DFT results

We ran DFT-HSE06 on Cu2W4O13 [P-1] and found that its calculated direct gap E_g^dir is 1.76 eV.
We ran r2SCAN+U on a neutral O vacancy in FeGa(AsO4)2 [I-4] (O-rich) and found that its defect formation energy is 2.73 eV.
We ran r2SCAN+rVV10 on Pt8Cu3Ag5 [R-3m] and found that its density is 15.93 g/cm3, its signed distance to the hull of all other phases (positive above) is 16 meV atom⁻¹, its E_coh is 4.93 eV per atom and its density of states at the Fermi energy is 0.39 per eV per atom.
When AcAl4 [Imma] is calculated with DFT-r2SCAN, the net magnetic moment μ is 0.00 Bohr magnetons per atom.
When the (110) face of gallium orthoarsenate [P-421m] is calculated with DFT-r2SCAN, the surface energy is 0.89 J m-2.
We ran r2SCAN+rVV10 on KSr5Cr8P8 [Amm2] and found that its formation enthalpy is -0.75 eV per atom.
When the (001) face of Ta9Nb2Tl [P4/nmm] is calculated with DFT-r2SCAN, the surface energy is 0.25 J m-2.
When AgScS2 [P3m1] is calculated with r2SCAN's harmonic phonons, and in part a learned potential's expansion of a structure that it relaxed and DFT didn't, the band-gap ZPR with r2SCAN phonons is -101 meV, the band gap renormalization at 300 K relative to the static lattice (r2SCAN phonons) is -156 meV and the band gap temperature coefficient near 300 K (r2SCAN phonons) is -0.300 meV/K.
We ran DFT-r2SCAN on Zr3AsSe [Pnma] (no spin) and found that its mean atomic volume is 20.1 Å3/atom.
We ran DFT-r2SCAN on V6Mo5Ru [Immm] and found that its G is 94 GPa and its tensile modulus is 251 GPa.
We ran r2SCANh on Ag3AuIn2(SO4)6 [P-1] and found that its mean atomic volume is 13.5 Å3/atom.
When orthorhombic aluminum tungstate is calculated with DFT-r2SCAN, the G is 42 GPa and the tensile modulus is 100 GPa.
When Mn7W(PO4)12 [P1] is calculated with DFT-r2SCAN, the elongation of the Wulff shape is 1.14, the degree of flatness of the equilibrium particle shape is 1.24, the dominant facet family's share of the equilibrium crystal shape (ECS) area is 35 %, the mean specific surface energy of the Wulff polyhedron is 0.89 J m-2, the energy of formation of a 5 nm nanocrystal is -2.049 eV per atom and the ECS sphericity is 0.89.
We ran r2SCAN+rVV10 on Cs2ZnO2 [I4/mmm] and found that its density is 4.64 g/cm3, its signed distance to the hull of all other phases (positive above) is 49 meV atom⁻¹ and its E_coh is 3.23 eV per atom.
When BaBiO3 (R-3) is measured, the volume is 16.58 Å³/atom (diffraction). When rhombohedral BaBiO3 [R-3] is calculated with DFT-r2SCAN, the mean atomic volume is 16.6 Å3/atom.
When LiY4GaSi2 [I4/mcm] is calculated with DFT-r2SCAN, the bulk modulus B_0 is 65 GPa.